- ZrSi$_{3}$CGe$_{3}$ in R3m, #160: DFT (PBE) average DOS within approximately ±0.2 eV of the Fermi level 0.315 states/eV per atom
- ZrPt2NiGe4 in Pm, +1% uniaxial strain along [010]: DFT (PBEsol) average DOS within approximately ±0.2 eV of the Fermi level 0.511 states/eV per atom, energy relative to the unstrained structure 0.509 meV/atom, applied uniaxial stress (σ > 0 for tension) 0.899 GPa
- NaLaSn$_{2}$O$_{6}$ in P4/mmm, #123, at 9 GPa: PBE0 calculated bandgap energy 4.47 eV
- SnVS$_{2}$Se$_{2}$, 2D sheet, on the lattice of SnHfS2Se2: DFT (PBEsol) average DOS within approximately ±0.2 eV of the Fermi level 0.463 states/eV per atom, spin polarization ratio near the Fermi energy 39.11 %, maximum site-projected spin moment 0.667 μB
- CdZnSSe in P3m1, -1.2% uniaxial strain along [0001]: PET-MAD-S 1.6 (machine-learned potential) cell volume per atom 23.9 Å³ per atom
- Fe2O3 in R-3c, +1.5% biaxial strain in the (10-10) plane: rigid-ion Morse (force field) cell volume per atom 9.7 Å³ per atom [measured: unstrained Fe2O3 (C2/c): volume 10.07 Å³/atom (293 K, diffraction)]
- W$_{3}$TaS$_{2}$Se$_{6}$ in P3m1, #156: r2SCAN+rVV10 (remark: doubtful: it includes the strain energy of another functional's geometry) enthalpy of formation -0.74 eV/atom
- alpha-quartz germania: DFT (PBEsol) calculated smallest valence-to-conduction band gap at the same k-point 3.239 eV [measured: band gap 6.6 eV (hexagonal, quartz type)]
- AgMg$_{2}$GaS$_{4}$ in Pmn2$_{1}$, #31: DFT (r2SCAN) enthalpy of formation -1.15 eV/atom
- SnSi$_{6}$Ge$_{7}$ in R3, #146, -1.6% biaxial strain in the (0001) plane: SCAN hole conductivity effective mass (directional harmonic mean) 0.157 m0
- IrCo2NiGe2 in P-4m2: DFT (PBE) average DOS within approximately ±0.2 eV of the Fermi level 1.149 states/eV per atom, spin polarization ratio near the Fermi energy -72.19 %, maximum site-projected spin moment 1.303 μB
- Be$_{3}$CuO$_{4}$ in Amm2, #38: DFT (PBE) net magnetization 0.12 μB per atom
- bcc lanthanum: DFT (r2SCAN) mass per unit volume 6.014 g/cc, average nearest-neighbor distance ⟨d$_{NN}$⟩ 3.680 angstrom, lattice parameter a 4.249 angstrom, mean distance between the lanthanum site and the 8 closest atoms 3.680 angstrom [measured: density 5970 kg/m³, or 5.97 g/cm³ (γ, bcc, high-temperature phase, stable above 868 C), a = 4.26 Å (high-temperature phase above 887 °C)]
- Hf5WN6 in P4/mmm: MACE-MPA-0 (machine-learned potential) cell volume per atom 11.4 Å³ per atom
- Ta$_{4}$Cr$_{2}$N$_{3}$ in C2/m, #12: DFT (PBEsol) mean distance between the chromium site and the 3 closest atoms 2.007 angstrom
- CsAgO in I4/mmm, #139, +2% biaxial strain in the (001) plane: DFT (PBE) energy relative to the unstrained structure 2.614 meV/atom, mean in-plane stress σ$_{∥}$ (positive = tensile) 0.695 GPa
- CrVO4-type ferric phosphate, -2% biaxial strain in the (001) plane: DFT (PBEsol) net magnetization 0.80 μB per atom
- WRe in Cmmm, #65, +1% biaxial strain in the (100) plane: DFT (r2SCAN) (remark: without LO-TO splitting) maximum zone-center phonon frequency (no LO-TO splitting) 189 cm^-1
- CoF2 in P42/mnm: HSEsol (remark: doubtful: the step to a band edge, which was taken from another method's bands, may not hold here) calculated smallest valence-to-conduction band gap at the same k-point 4.814 eV
- antifluorite lithium selenide: PBE+D3 (remark: without LO-TO splitting) maximum zone-center phonon frequency (no LO-TO splitting) 362 cm^-1
- HfZrSe2Te2, sheet: MACE-MPA-0 (machine-learned potential) enthalpy of formation -1.13 eV/atom
- Ti3Hf3Al2C4 in P-3m1: rev-vdW-DF2 enthalpy of formation -0.87 eV/atom
- ScInSi$_{2}$O$_{7}$ in C2, #5, at 6 GPa: hybrid DFT (HSE06) calculated smallest valence-to-conduction band gap at the same k-point 5.678 eV
- TiTaNbN$_{3}$ in Pmm2, #25: PET-MAD-S 1.6 (machine-learned potential) enthalpy of formation -1.54 eV/atom
- La$_{2}$LuAlO$_{6}$ in C2/m, #12: MACE-MPA-0+D3(BJ) (machine-learned potential) enthalpy of formation -3.66 eV/atom
- Si3Ge2Sn in Imm2, -0.5% biaxial strain in the (001) plane: DFT (PBEsol) (remark: doubtful: the gap is so narrow that the bands may be crossed or inverted) calculated smallest valence-to-conduction band gap at the same k-point 0.135 eV
- A15 niobium-germanium: DFT (r2SCAN) average DOS within approximately ±0.2 eV of the Fermi level 1.335 states/eV per atom
- Ti$_{4}$CoGe$_{7}$ in I$\bar{4}$m2, #119: DFT (PBE) enthalpy of formation -0.37 eV/atom
- TiVO$_{4}$ in I$\bar{4}$m2, #119, started as I-4m2: DFT (PBE) enthalpy of formation -2.68 eV/atom
- Fe2CoPt in Pmm2: MACE-MPA-0 (machine-learned potential) (remark: doubtful: it relaxed to a cell whose proportions differ from the given one's by over 8%) lowest zone-center optical phonon frequency (negative if imaginary) 66.72 cm^-1
- YAlN$_{2}$ in P4/mmm, #123: hybrid DFT (HSE06) calculated bandgap energy 1.54 eV
- CdIn$_{2}$GeO$_{6}$ in P$\bar{6}$m2, #187: DFT (r2SCAN) enthalpy of formation -1.49 eV/atom